Simulation summary

## SnC2O6 in C2
PBEsol results
hole mass (harmonic mean over directions): 2.078 m_e

## InFeNP in Pmm2, -1.5% isotropic strain within the (001) plane
PBEsol results
longest distance from Fe to its first shell of neighbours: 1.804 Å
strain normal to the (001) plane: 1.662 %

## CaCu$_5$ in P6/mmm, +1% isotropic strain within the (0001) plane
PBEsol results
remark: doubtful
energy relative to the unstrained cell: 0.956 meV/atom

## hexagonal diamond Si in P6$_3$/mmc
PBE results
volume: 20.4 Å³/atom
expt.: Si (Fd-3m): volume = 20.02 Å³/atom (diffraction)

## ScCuCr$_2$S$_4$ in P4/mmm
RPBE results
net magnetic moment: 0.00 μB/atom

## IrAl in Pm$\bar{3}$m, in the unit cell of NiAl
PET-OMAD-S (machine-learned potential) results
remark: without LO-TO splitting
highest zone-center phonon frequency: 384 cm-1

## Mg$_3$ZnO$_4$ in Cmmm
PBE results
remark: doubtful
hole mass (harmonic mean over directions): 1.512 m_e

## Fe2AsBr in P-6m2, non-spin-polarized
PBEsol results
lattice constant a: 3.504 Å
density: 7.497 g/cm³
mean distance to the nearest neighbour: 2.408 Å

## TaWCo6 in P-6m2
PBEsol results
remark: doubtful
formation energy: -0.21 eV/atom

## GaBSb2 in P3m1
LDA results
density: 6.014 g/cm³
mean distance to the nearest neighbour: 2.364 Å
lattice constant a: 3.941 Å
lattice constant c: 6.651 Å
mean distance from the B site to its 4 nearest neighbours: 2.353 Å

## Sn$_2$SSe in R$\bar{3}$m, in the unit cell of Ge$_2$SSe
HSE06 results
theoretical band gap: 0.00 eV

## WMo3N4 in P-6m2, -1.5% uniaxial strain along [0001]
LDA results
volume: 9.7 Å³/atom

## ScGaAl$_2$N$_4$ in Cm
AM05 results
mean electron effective mass: 0.29 m_e

## DyNbS$_4$ in I$\bar{4}$m2
PBEsol results
formation energy: -1.16 eV/atom

## GaAlSb$_2$ in P$\bar{4}$m2, at 4 GPa
PET-OMAD-S (machine-learned potential) results
volume: 26.9 Å³/atom

## ScGaN$_2$ in P4/mmm
MACE-MPA-0 (machine-learned potential) results
energy relative to the Fd-3m order: 56.92 meV/atom

## hexagonal PtSn
LDA results
formation energy: -0.50 eV/atom
expt.: formation enthalpy = -117.2 kJ/mol (298 K, direct calorimetry)

## Ag$_6$InAu in P4/mmm
PET-OMAD-S (machine-learned potential) results
bulk modulus: 112 GPa

## CoCu$_2$Al$_2$ in R3m, +1% isotropic strain within the (0001) plane
PBE results
strain normal to the (0001) plane: -0.637 %

## Ag2GaAlTe4 in I-4
PET-OMat-S (machine-learned potential) results
remark: without LO-TO splitting
highest zone-center phonon frequency: 289 cm-1

## rock salt BaSe in Fm$\bar{3}$m
PBE results
theoretical band gap: 2.02 eV
expt.: band gap = 3.58 eV

## ScAs in Fm$\bar{3}$m, in the unit cell of ScSb
LDA results
density of states within about 0.2 eV of the Fermi level: 0.140 states/eV per atom
shear modulus (Hill average): 35.14 GPa
Young's modulus (Hill average): 80.32 GPa
elastic constant C11: 75.14 GPa
elastic constant C12: 18.67 GPa
elastic constant C44: 40.67 GPa

## CaSrZrSnO$_6$ in P4/mmm
PBEsol results
formation energy: -2.78 eV/atom

## Ga$_4$TeSe$_2$S in P3m1
GW (G₀W₀@PBE) results
theoretical band gap: 1.14 eV

## Cu2NiSn in Fm-3m
PBEsol results
density of states within about 0.2 eV of the Fermi level: 0.420 states/eV per atom
mean Fermi velocity: 7.613 10⁵ m/s

## brucite-type H$_2$CdO$_2$, -0.5% uniaxial strain parallel to [0001]
LDA results
remark: without LO-TO splitting
highest zone-center phonon frequency: 3543 cm-1
expt.: unstrained H2CdO2 (P-3m1): highest zone-centre phonon = 3607 cm⁻¹ (powder, infrared absorption)

## AlInN$_2$ in R$\bar{3}$m, +2.25% uniaxial strain parallel to [0001]
PBEsol results
theoretical band gap: 1.85 eV
expt.: Al0.5In0.5N (alloy, wurtzite, P63mc): optical gap = 2.56 eV (film, sputtered on sapphire, degenerate n-type 10^20-10^21 cm-3, Burstein-Moss shifted)

## BaSrRu$_2$O$_6$ in Imm2
PBE results
lattice constant a: 5.646 Å
lattice constant b: 7.979 Å
lattice constant c: 5.691 Å
density: 6.776 g/cm³
mean distance to the nearest neighbour: 2.126 Å

## CrPO5 in P4/n, at the lattice parameters of MoPO5
PBEsol results
mean electron effective mass: 1.98 m_e

## Mo$_2$Re$_2$ZnAl in Cm
PBE results
volume: 15.1 Å³/atom

## Sn$_2$GeSeTe$_2$ in P3m1
LDA results
formation energy: -0.22 eV/atom

## NaTl$_3$ in Pm$\bar{3}$m
MACE-MPA-0 (machine-learned potential) results
lowest optical phonon at the zone centre (negative if imaginary): 37.35 cm⁻¹